crystal; symmetry; system; theory; remark; result; observed
CsKPbF6; P3m1; -2% biaxial strain in the (0001) plane; SevenNet-0 (machine-learned potential); -; "E(ε) − E(0) 1.845 meV atom⁻¹; average in-plane stress (σ_xx + σ_yy)/2 (tensile > 0) -0.693 GPa"; -
GaSbO4; C2/m; -; DFT-PBEsol; -; mean atomic volume 12.5 Å3/atom; -
PdSn₂; Fm3̄m; under uniaxial strain of +1.5% in the [001] direction; DFT-PBEsol; -; mean atomic volume 22.4 Å3/atom; unstrained PdSn2 (I41/acd): volume = 21.37 Å³/atom (diffraction)
TaZnGa2; P4/mmm; -; PET-OMAD-S (machine-learned potential); -; mean atomic volume 15.1 Å3/atom; -
CrTiAs₂; P3̄m1; -; DFT (LDA); doubtful: it includes the strain energy of another functional's geometry; E_form -0.50 eV/atom; -
1T-tantalum diselenide; -; under uniaxial strain of -1% in the [11̄00] direction; HSE06+D3(BJ); -; calculated bandgap 0.00 eV; unstrained TaSe2 (2H, P63/mmc): band gap = 0 eV (a metal, no gap)
calcite-type gallium borate; -; under uniaxial strain of -1.6% in the [0001] direction; PET-MAD-S 1.6 (machine-learned potential); -; "E(ε) − E(0) 1.712 meV atom⁻¹; uniaxial stress (tension positive) -4.032 GPa"; -
AlGeO₃; P3̄1m; -; LAK; doubtful: it includes the strain energy of another functional's geometry; E_form -2.53 eV/atom; -
SrNiGeZn₂; Cmcm; -; DFT-r2SCAN; without LO-TO splitting; highest optical phonon frequency at Γ 249 cm-1; -
In₂Ge₂Ga₂Te₅Se; Amm2; -; DFT-PBEsol; -; mean atomic volume 26.0 Å3/atom; -
ordered Sr₀.₂₅Ca₀.₇₅Ge; Cm; under uniaxial strain of +2% in the [100] direction; PET-OMAD-S (machine-learned potential); -; mean atomic volume 25.3 Å3/atom; -
Zn3STe2; Imm2; -; DFT-PBEsol; doubtful; "one-third of the trace of the high-frequency dielectric tensor 8.248; orientationally averaged refractive index in the long-wavelength limit 2.872"; -
SrTiF6; R-3; -; DFT-r2SCAN; -; "cell length a 6.061 angstrom; unit cell dimension c 14.85 angstrom; theoretical density 2.631 g/cm3; mean nearest-neighbour distance 1.939 angstrom"; -
NaBeSb; P6₃/mmc; -; DFT-r2SCAN; -; E_form -0.30 eV/atom; -
Ag₂LaAs₂; P3̄m1; keeping the Mg₂LaAs₂ lattice; DFT-HSE06; -; density of states within about 0.2 eV of the Fermi energy 0.483 states/eV per atom; -
LaAgNiZn; R3m; -; r2SCAN+SOC; -; "density of states within about 0.2 eV of the Fermi energy 0.613 states/eV per atom; average v_F 4.328 10⁵ m/s"; -
Sr₂Pd₃In; R3̄m; -; DFT-r2SCAN; without LO-TO splitting; highest optical phonon frequency at Γ 198 cm-1; -
KAgSiF₆; P312; keeping the RbAgSiF₆ lattice; DFT-HSE06; -; calculated bandgap 5.33 eV; -
HfTaNb; Imma; -; DFT-HSE06; without LO-TO splitting; highest optical phonon frequency at Γ 254 cm-1; -
Ba2Ca3Ge; R-3m; -; PET-MAD-S 1.6 (machine-learned potential); -; bulk modulus 16 GPa; -
MoAuAl; I4mm; -; DFT-r2SCAN; -; "density of states within about 0.2 eV of the Fermi energy 0.463 states/eV per atom; average v_F 4.539 10⁵ m/s; Drude plasma energy ħω_p averaged over directions 4.299 eV; Drude plasma frequency for light polarized in the basal plane 4.848 eV; intraband plasma frequency ω_p (E ∥ c) 2.902 eV; direction-averaged ρλ 13.70 10⁻¹⁶ Ω m²"; -
BiGaO₃; Pcca; (010) biaxial strain, ε = +0.75%; PET-OMAD-S (machine-learned potential); -; "E(ε) − E(0) 0.559 meV atom⁻¹; average in-plane stress (σ_xx + σ_yy)/2 (tensile > 0) 0.878 GPa"; -
MgSn₂BiAs; Cmc2₁; -; DFT (LDA); doubtful: it includes the strain energy of another functional's geometry; E_form -0.07 eV/atom; -
Nb₈Ni₃Ru; C2/m; (001) biaxial strain, ε_∥ = -3%, ε_⊥ = 0; N12; -; "density of states within about 0.4 eV of the Fermi energy 0.943 states/eV per atom; E(ε) − E(0) 44.58 meV atom⁻¹; average in-plane stress (σ_xx + σ_yy)/2 (tensile > 0) -14.59 GPa"; -